First-principles data

Compound & Space group & Case & Method & Remark & Result & expt. \\
\hline
NbPtAl$_2$ & P4/mmm & under uniaxial strain of +1.5% in the [001] direction & optB88-vdW & without LO-TO splitting & highest-frequency Γ mode without LO–TO splitting 322 cm⁻¹ & - \\
SiGe & P-3m1 & +1.5% biaxial strain in the (0001) plane & WC & - & calculated band gap 0.0 eV & Si0.5Ge0.5 (alloy, amorphous): optical gap 1.45 eV (film, hydrogenated a-Si,Ge:H, about 50 at.% Ge, glow discharge, Tauc plot) \\
Cu2PS4 & I-42m & - & r2SCAN+D3(BJ)-ATM & - & formation energy -0.4 eV per atom & - \\
Sc$_2$TiRh$_3$ & P4/mmm & - & PET-OMat-S (machine-learned potential) & - & elastic constant C$_{44}$ 53.99 GPa; VRH Poisson's ratio 0.370; isotropic aggregate V$_P$ 5.104 km/s; polycrystalline shear wave velocity 2.317 km/s; elastic Debye temperature θ$_D$ 306.9 K & - \\
AuHg2GaS4 & I-42m & - & DFT (r2SCAN) & - & calculated band gap 0.0 eV & - \\
ilmenite nickel(II) titanate & R$\bar{3}$ & under uniaxial strain of -1% in the [0001] direction & DFT-PBEsol & not the ground state & mean atomic volume 10 Å³ per atom & unstrained NiTiO3 (R-3): volume 10.11 Å³/atom (diffraction) \\
In$_2$PAs & R3m & - & N12 & - & formation energy -0.2 eV per atom & - \\
Ba$_2$Y$_2$Zn$_3$Ag$_5$ & P1 & - & DFT (LDA) & - & density of states within about 0.4 eV of the Fermi energy 0.694 states/eV per atom & - \\
Li$_2$LaAlO$_4$ & I$\bar{4}$2m & - & r2SCAN+D3(BJ) & - & lowest optical-branch frequency at the BZ center (negative for an imaginary mode) 188.3 cm⁻¹; average ε$_∞$ 3.551; n$_∞$ (orientational average) 1.884; n$_e$ − n$_o$ 0.039 & - \\
Ti$_2$S$_3$Te & Pmn2$_1$ & - & rVV10 & without LO-TO splitting & highest-frequency Γ mode without LO–TO splitting 359 cm⁻¹ & - \\
ZnO (zinc oxide) & F$\bar{4}$3m & - & PBEsol+D3 & - & mean atomic volume 12 Å³ per atom & ZnO (P63mc): volume 11.80 Å³/atom (diffraction) \\
Mg$_2$Sc$_2$Zr & I4/mmm & - & TM & - & density of states within about 0.2 eV of the Fermi energy 0.854 states/eV per atom & - \\